DFT results

Task: estimate the PBE result for a (100) film of MoW (approximately 8 Å thick, with Re on the outermost Mo sites).
Answer: computed band gap 0.00 eV

Task: estimate the PET-OMat-S (machine-learned potential) result for a rhombohedral C2TaV(10-10) slab [R-3m] (slab thickness = 5.3 Å).
Answer: specific surface energy 3.02 J/m^2

In the lab, WMoS4 (alloy, P63/mmc) shows a band gap of 1.4 eV (photoluminescence at ambient conditions).
Q: What does LDA give for WMoS4 [C2/m]?
A: The computed band gap is 0.74 eV.

Q: What does PBE give for a monoclinic MgO3Sn2(010) slab [P2_1/m] (slab thickness = 8.0 Å)?
A: The computed minimum direct band gap is 1.369 eV.